Computed values

r2SCAN meta-GGA run on Rb2Zn3(SeO3)4 (#14) finished: cell parameter a = 14.129 Å, lattice constant b = 7.113 Å, length of lattice vector c = 14.868 Å, unit-cell angle β = 94.88 °
SCAN run on rock-salt zirconium(IV) carbide (#225) finished: cell parameter a = 4.709 Å; vs measured: a = 4.698 Å (cubic)
SCAN run on c-trizirconium tetranitride (#220) finished: cell parameter a = 6.770 Å; vs measured: a = 6.74 Å (powder)
HSE06+D3 run on Rb(H2SeO3)(HSeO3) (#19) finished: cell parameter a = 5.891 Å, lattice constant b = 6.220 Å, length of lattice vector c = 17.646 Å; vs measured: a = 5.919, b = 6.252, c = 17.951 Å (diffraction, on the paper's own axes)
revPBE run on Zr2Co (I4/mcm) finished: cell parameter a = 6.361 Å, length of lattice vector c = 5.570 Å; vs measured: a = 6.364, c = 5.518 Å (diffraction)
r2SCAN0 run on rock-salt MgS (Fm-3m) finished: cell parameter a = 5.189 Å; vs measured: a = 5.19 Å (NaCl, 298 K)
r2SCAN+D3 run on L21 Co2TiGa finished: cell parameter a = 5.784 Å; vs measured: a = 5.85 Å
r2SCAN+D3 run on LiBO2 (P21/c) finished: cell parameter a = 5.857 Å, lattice constant b = 4.345 Å, length of lattice vector c = 6.277 Å, unit-cell angle β = 116.68 °; vs measured: a = 5.853, b = 4.346 Å (monoclinic, infinite BO2 chains, single crystal, P2_1/c setting, single-crystal XRD, on the paper's own axes)
DFT-LDA run on CeVO4 (I41/amd) finished: cell parameter a = 7.188 Å, length of lattice vector c = 6.347 Å; vs measured: a = 7.398, c = 6.498 Å
revPBE run on C15 LuRh2 finished: cell parameter a = 7.516 Å; vs measured: a = 7.355 Å (diffraction)
AM05 run on Na2B8O13 (sodium octaborate) (#14) finished: cell parameter a = 8.640 Å, lattice constant b = 18.044 Å, length of lattice vector c = 6.614 Å, unit-cell angle β = 93.99 °
r2SCAN+D3 run on UB4 (uranium tetraboride) (#127) finished: cell parameter a = 7.065 Å, length of lattice vector c = 3.990 Å; vs measured: a = 7.077, c = 3.983 Å (D1_e (ThB4 type))
vdW-DF3-opt2 run on CsSbSe2 (P21/c) finished: cell parameter a = 7.542 Å, lattice constant b = 10.132 Å, length of lattice vector c = 7.492 Å, unit-cell angle β = 102.56 °
DFT (PBEsol) run on rock-salt NaCl (Fm-3m) finished: cell parameter a = 5.601 Å; vs measured: a = 5.64 Å (halite)
r2SCAN meta-GGA run on calomel (mercury monochloride) finished: cell parameter a = 4.526 Å, length of lattice vector c = 11.025 Å; vs measured: a = 4.479, c = 10.905 Å (calomel)
DFT (PBEsol) run on zinc-blende mercury(II) selenide finished: cell parameter a = 6.136 Å; vs measured: a = 6.072 Å (diffraction)
revTPSS run on alpha-germanium(II) selenide finished: cell parameter a = 10.784 Å, lattice constant b = 3.858 Å, length of lattice vector c = 4.341 Å; vs measured: a = 10.818, b = 3.833, c = 4.388 Å (powder XRD, on the paper's own axes)
MS2 run on BaFe2Se3 (#62) finished: cell parameter a = 12.078 Å, lattice constant b = 5.313 Å, length of lattice vector c = 9.319 Å; vs measured: a = 11.883, b = 5.414, c = 9.141 Å (5 K, diffraction, on the paper's own axes)
HSE06 hybrid DFT run on zinc-blende indium monophosphide finished: cell parameter a = 5.903 Å; vs measured: a = 5.86 Å (zinc blende, powder XRD)
optB86b-vdW run on AgInTe2 (I-42d) finished: cell parameter a = 6.499 Å, length of lattice vector c = 12.871 Å; vs measured: a = 6.419, c = 12.58 Å (chalcopyrite)
rev-vdW-DF2 run on Er (elemental erbium) (#194) finished: cell parameter a = 3.535 Å, length of lattice vector c = 5.484 Å; vs measured: a = 3.559, c = 5.585 Å (hcp, 297 K)
DFT-LDA run on dolerophanite (copper(II) oxysulfate) finished: cell parameter a = 9.135 Å, lattice constant b = 6.197 Å, length of lattice vector c = 7.526 Å, unit-cell angle β = 121.93 °; vs measured: a = 9.37, b = 6.319, c = 7.639 Å (on the paper's own axes)
BLYP run on tetragonal barium dicarbide (#139) finished: cell parameter a = 4.476 Å, length of lattice vector c = 7.291 Å; vs measured: a = 4.4, c = 7.04 Å (CaC2 type)
revTPSS run on YB4 (yttrium tetraboride) (#127) finished: cell parameter a = 7.076 Å, length of lattice vector c = 3.998 Å; vs measured: a = 7.111, c = 4.017 Å